DFT results

We ran r2SCAN+D3(BJ) on orthorhombic BrI₂La in No. 63 (-3% biaxial strain in the (010) plane) (remark: without LO-TO splitting) and found that its highest zone-center phonon is 172 cm⁻¹.
We ran DFT (LDA) on cubic ZnO (zinc oxide) in No. 216 (remark: without LO-TO splitting) and found that its highest zone-center phonon is 403 cm⁻¹. Experiment gives ZnO (P63mc) a highest zone-centre phonon of 552 cm⁻¹ (the silent B1 mode, at 10 K, by inelastic neutron scattering, on a single crystal).
We ran PET-OMAD-S (machine-learned potential) on monoclinic Ag₄Ba₃S₆Sr in No. 8 (remark: without LO-TO splitting) and found that its highest zone-center phonon is 265 cm⁻¹.
When monoclinic ordered Si₀.₇₅Sn₀.₂₅ in No. 12 is calculated with GFN1-xTB (tight binding) (remark: without LO-TO splitting), the highest zone-center phonon is 484 cm⁻¹.
When monoclinic Ag₃CuIn₂ in No. 10 is calculated with SevenNet-l3i5 (machine-learned potential) (remark: without LO-TO splitting), the highest zone-center phonon is 136 cm⁻¹.
We ran DFT-r2SCAN on Nb2VRh in P4/mmm (remark: without LO-TO splitting) and found that its highest zone-center phonon is 275 cm⁻¹.
When monoclinic Br₆CdTh in No. 12 is calculated with PET-MAD-S 1.6+D3(BJ) (machine-learned potential) (remark: without LO-TO splitting), the highest zone-center phonon is 226 cm⁻¹.
When Cu2Te2S in C2/m (on the lattice of Ag2Te2S) is calculated with DFT-PBEsol (remark: doubtful: a control may not isolate what it is meant to, or may not be quite as described; without LO-TO splitting), the highest zone-center phonon is 234 cm⁻¹.
We ran SevenNet-0 (machine-learned potential) on Ga4Al2AsSb5 in P3m1 (remark: without LO-TO splitting) and found that its highest zone-center phonon is 285 cm⁻¹.
When orthorhombic AgBaSe₃Y in No. 63 is calculated with DFT-HSE06 (remark: without LO-TO splitting), the highest zone-center phonon is 192 cm⁻¹.
We ran DFT-PBEsol on BeTe in P42/mnm (-1% uniaxial strain along [110]) (remark: without LO-TO splitting) and found that its highest zone-center phonon is 511 cm⁻¹. As measured, BeTe (F-43m) has a highest zone-centre phonon of 461 cm⁻¹ (film, Raman scattering).
When orthorhombic AlCa₂Zn in No. 63 is calculated with DFT-HSE06 (remark: without LO-TO splitting), the highest zone-center phonon is 296 cm⁻¹.
We ran DFT-PBEsol on orthorhombic zirconium molybdate (-0.8% biaxial strain in the (001) plane) (remark: without LO-TO splitting) and found that its highest zone-center phonon is 1000 cm⁻¹.
When orthorhombic O₆PbSnTi₂ in No. 38 (+3.6% biaxial strain in the (001) plane, other dimensions held) is calculated with DFT-r2SCAN (remark: without LO-TO splitting), the highest zone-center phonon is 851 cm⁻¹.
When TiSHI in R3m is calculated with PET-OMat-S+D3(BJ) (machine-learned potential) (remark: without LO-TO splitting), the highest zone-center phonon is 1015 cm⁻¹.
When hexagonal Al₃Cu₂Y in No. 191 (+3% shear strain between [0001] and [11-20]) is calculated with MACE-MPA-0 (machine-learned potential) (remark: without LO-TO splitting), the highest zone-center phonon is 416 cm⁻¹.
When Ti5VC3 in P31m is calculated with DFT-r2SCAN (remark: without LO-TO splitting), the highest zone-center phonon is 661 cm⁻¹.
We ran DFT-HSE06 on ZrInSe in P4/nmm (remark: without LO-TO splitting) and found that its highest zone-center phonon is 222 cm⁻¹.
When rhombohedral C₅MoSi₃W in No. 160 is calculated with DFT-r2SCAN (remark: without LO-TO splitting), the highest zone-center phonon is 816 cm⁻¹.
We ran DFT-PBEsol on hexagonal Al₃Cu₃Ni₂ in No. 189 (remark: without LO-TO splitting) and found that its highest zone-center phonon is 379 cm⁻¹.
When 2H-tungsten diselenide in No. 194 (+2.4% shear strain between [11-20] and [1-100]) is calculated with HSE06+D3 (remark: without LO-TO splitting), the highest zone-center phonon is 323 cm⁻¹. Experiment gives unstrained WSe2 (P63/mmc) a highest zone-centre phonon of 310 cm⁻¹ (resonant Raman scattering).
When hexagonal InTi₅ in No. 189 (-0.5% biaxial strain in the (0001) plane) is calculated with DFT-PBEsol (remark: without LO-TO splitting), the highest zone-center phonon is 257 cm⁻¹.
When trigonal PtS₂Se₂Ti in No. 164 (at 4.5 GPa) is calculated with BEEF-vdW (remark: without LO-TO splitting), the highest zone-center phonon is 334 cm⁻¹.
We ran r2SCAN+D3(BJ) on monoclinic CuF₃ (copper(III) fluoride) in No. 12 (-2.4% biaxial strain in the (001) plane, other dimensions held) (remark: without LO-TO splitting) and found that its highest zone-center phonon is 533 cm⁻¹.
We ran PET-OMat-S (machine-learned potential) on Ru3IrGeSi3 in R3 (remark: without LO-TO splitting) and found that its highest zone-center phonon is 423 cm⁻¹.
When tetragonal PbSe₂ (lead diselenide) in No. 140 is calculated with DFT-r2SCAN (remark: without LO-TO splitting), the highest zone-center phonon is 270 cm⁻¹.
We ran DFT-PBEsol on YScIn2N4 in P4/mmm (+3.6% biaxial strain in the (001) plane) (remark: without LO-TO splitting) and found that its highest zone-center phonon is 543 cm⁻¹.
When tetragonal MgSeO₄ (magnesium selenate) in No. 82 is calculated with DFT-PBEsol (remark: without LO-TO splitting), the highest zone-center phonon is 881 cm⁻¹.
We ran DFT-PBEsol on cubic BeO (beryllium oxide) in No. 223 (at 5 GPa) (remark: without LO-TO splitting) and found that its highest zone-center phonon is 1055 cm⁻¹. As measured, BeO (bromellite, P63mc) at ambient pressure has a highest zone-centre phonon of 1097 cm⁻¹ (Raman).
We ran DFT-PBEsol on orthorhombic Al₃As₅GaIn in No. 44 (remark: without LO-TO splitting) and found that its highest zone-center phonon is 375 cm⁻¹.
When hexagonal Ba₂Ga₃Si in No. 191 (-1% biaxial strain in the (11-20) plane) is calculated with DFT-r2SCAN (remark: without LO-TO splitting), the highest zone-center phonon is 321 cm⁻¹.
When RbLaS2 in R3m is calculated with DFT-r2SCAN (remark: without LO-TO splitting), the highest zone-center phonon is 245 cm⁻¹.